Computed values

alpha-Si3N4, (0001) plane strained biaxially by -3.6% by PBEsol → lowest zone-center optical phonon frequency (negative if imaginary) 182.8 cm^-1, ⟨ε_∞⟩ 4.317; vs measured: unstrained Si3N4 (amorphous): electronic permittivity 3.8
Ni8GeSi7 in Cm by LDA → density of electronic states g(E) within roughly 0.4 eV on either side of the Fermi level 0.280 states/eV per atom
WSSe in P-6m2 by PBE0 → computed band gap 2.03 eV; vs measured: WSSe (P3m1): optical gap 1.84 eV (film, 1 layer, photoluminescence band centre)
Cd2Sb2O7 in Fd-3m by PBE → computed min. direct gap 0.510 eV